Simulation summary

CdZnCl4 (space group P2/m) was studied in SevenNet-0+D3(BJ) (machine-learned potential), where its lowest Γ-point phonon frequency excluding acoustic modes (imaginary reported as negative) equals 53.60 cm⁻¹.

BaZrInSi2 (barium zirconium indium silicide) (space group Cmmm, orthorhombic) was studied in GGA-PBE, where its crystallographic density D_x equals 5.361 g/cm3, its average nearest-neighbor distance equals 2.785 Å, its unit cell dimension a equals 10.91 Å, its lattice constant b equals 11.59 Å, its cell length c equals 3.916 Å and its average distance from the Zr site to its 6 nearest neighbors equals 2.822 Å.

Within HSE06@PBE, Ba2SrZr2SnO9 (space group P3m1, trigonal) is found to have a calculated direct band gap of 6.005 eV.

Within SevenNet-l3i5 (machine-learned potential), Ga2CO (space group R3m) is found to have a formation enthalpy of -0.5 eV atom⁻¹.

A 2D sheet of ordered Mo0.5W0.5S2 (uniaxial strain ε_yy = +1.5%, y in-plane and ⊥ shortest lattice vector) was studied in GFN1-xTB (tight binding), where its calculated direct band gap equals 1.674 eV.

CdSe (cadmium selenide) (space group Fm-3m, cubic) was studied in PBE+D3, where its cell volume per atom equals 23 A^3/atom. Measurements on CdSe (P63mc) find a volume of 28.05 Å³/atom (diffraction).

Ni3Ag3Sn2 (space group P-4m2) was studied in LDA, where its density of states N(E) averaged over approximately E_F ± 0.2 eV equals 0.504 states/eV per atom.

PbHfO3 (space group I4/m) (+1% biaxial strain in the (001) plane) was studied in MACE-MPA-0 (machine-learned potential), where its strain energy equals 0.714 meV/atom and its mean biaxial stress (tension positive) equals 0.640 GPa.

Within PBE+D3(BJ), MgSn7O8 (space group I4mm) (+3.6% shear strain between [100] and [001]) (remark: doubtful: the gap is so narrow that the bands may be crossed or inverted) is found to have a calculated direct band gap of 1.192 eV.

Al3InP4 (space group Amm2) (+1.5% uniaxial strain along [100]) was studied in GGA-PBE, where its strain energy equals 1.673 meV/atom and its uniaxial stress (tension positive) equals 1.628 GPa.

Within r²SCAN, Si2GeO6 (space group C222, orthorhombic) (under an applied pressure of 20 GPa) is found to have an electron effective mass of 0.55 m_e.

Within r²SCAN, wurtzite BP (space group P63mc, hexagonal) (under biaxial strain of -1% in the (0001) plane) is found to have a lattice strain perpendicular to the (0001) planes of 0.086 %.

A 2D sheet of Li4OI2 (isotropic in-plane strain of +1.5%) was studied in GGA-PBEsol, where its calculated direct band gap equals 4.504 eV.

HfWTi2O8 (space group P-4m2) was studied in GGA-PBEsol, where its highest spin magnetic moment among all atomic sites equals 0.464 μ_B.

Within GGA-PBEsol, Pd2SiGe (space group P21) (-3% uniaxial strain along [010], other dimensions held) (remark: doubtful: it relaxed to a cell whose proportions differ from the given one's by over 8%) is found to have a density of states N(E) averaged over approximately E_F ± 0.2 eV of 0.293 states/eV per atom, a strain energy of 10.38 meV/atom and a uniaxial stress (tension positive) of -7.955 GPa.

Within revPBE, CaPbAl4Se8 (space group P422) is found to have an orientationally averaged effective hole mass (harmonic average) of 1.090 m_e.

TiWGe2Si2 (space group C2, monoclinic) was studied in GGA-PBEsol, where its density of states N(E) averaged over approximately E_F ± 0.2 eV equals 0.417 states/eV per atom.

Ba2TiSnO6 (barium titanium tin oxide) (space group Amm2, orthorhombic) was studied in LDA, where its calculated E_gap equals 2.1 eV.

hcp Ni (space group P63/mmc) was studied in GGA-PBE, where its unit cell dimension a equals 2.483 Å, its cell length c equals 4.088 Å, its crystallographic density D_x equals 8.930 g/cm3 and its average nearest-neighbor distance equals 2.483 Å. Experiment gives it a = 2.495, c = 4.048 Å (hcp, 298 K). Experiment gives Ni (α) a density of 8.9 g/cm³ (293 K).

ZrMoS5 (zirconium molybdenum sulfide) (space group I4mm, tetragonal) (under an applied pressure of 6 GPa) was studied in PET-OMat-S (machine-learned potential), where its cell volume per atom equals 23 A^3/atom.

Within GGA-PBE, Ti5Al2C3 (space group R-3m) (-2% biaxial strain in the (0001) plane) is found to have a unit cell dimension a of 3.013 Å, a cell length c of 49.06 Å, a crystallographic density D_x of 4.254 g/cm3, an average nearest-neighbor distance of 2.244 Å, a minimum distance from Al to its nearest neighbors of 2.884 Å and a maximum distance from Al to its first-shell neighbors of 3.013 Å. In the lab, unstrained Ti5Al2C3 (R-3m) shows a = 3.064, c = 48.23 Å (powder, X-ray diffraction).

Within LDA, TiFePt2Ni4 (space group Pmmm) is found to have a magnetization M of 0.6 μB/atom.

Within GGA-PBEsol, Cd2MnSeTe2 (space group Imm2, orthorhombic) (under biaxial strain of -1% in the (001) plane) is found to have a magnetization M of 0.8 μB/atom.

Within GGA-PBE, ordered K0.5Rb0.5H (space group P4/mmm, tetragonal) is found to have an orientationally averaged effective hole mass (harmonic average) of 0.534 m_e, a modulus of rigidity (Hill average) of 8.08 GPa, a modulus of elasticity (Hill average) of 20.42 GPa, an elastic stiffness constant C11 of 50.91 GPa and an elastic stiffness constant C12 of -4.01 GPa.

Within LDA, BaFe2S4 (barium iron sulfide) (space group I4/m, tetragonal) ([001] axis strained uniaxially by -1%) is found to have a strain energy of 1.273 meV/atom and a uniaxial stress (tension positive) of -2.035 GPa.

HfTiSi2O8 (space group Pmmm, orthorhombic) (under biaxial strain of -3% in the (010) plane) was studied in r²SCAN, where its orientationally averaged effective hole mass (harmonic average) equals 2.050 m_e and its mean biaxial stress (tension positive) equals -23.50 GPa.

Within MACE-MPA-0 (machine-learned potential), alpha-quartz SiO2 (space group P3221, trigonal) is found to have a cell volume per atom of 13 A^3/atom. In experiments on it, the volume is 12.56 Å³/atom (diffraction).

HfTiCSi (space group R3m, rhombohedral) (under biaxial strain of +3% in the (0001) plane) was studied in SCAN, where its density of states N(E) averaged over approximately E_F ± 0.2 eV equals 0.430 states/eV per atom and its Fermi velocity averaged over the Fermi surface equals 4.810 10⁵ m/s.

Within GGA-PBEsol, PbSnSeTe (space group R3m, rhombohedral) (under biaxial strain of -2.4% in the (0001) plane) is found to have a lowest Γ-point phonon frequency excluding acoustic modes (imaginary reported as negative) of 37.42 cm⁻¹.

SnGeSi2O8 (space group Imm2, orthorhombic) (under biaxial strain of +1% in the (001) plane) was studied in GGA-PBEsol, where its electron effective mass equals 0.30 m_e.

AlInGa6Sb6As2 (space group Imm2) (-1.6% uniaxial strain along [010]) was studied in r²SCAN, where its maximum distance from Sb to its first-shell neighbors equals 2.728 Å and its average Poisson strain equals 0.402 %.

Within revTPSS, CdZnSSe (space group P3m1, trigonal) ((0001) in-plane biaxial strain of -2.25%, no out-of-plane cell relaxation) is found to have a calculated direct band gap of 0.924 eV. Experimentally, Cd0.5Zn0.5S0.5Se0.5 (wurtzite, P63mc) has a band gap of 2.43 eV (film, 300 K, optical transmission).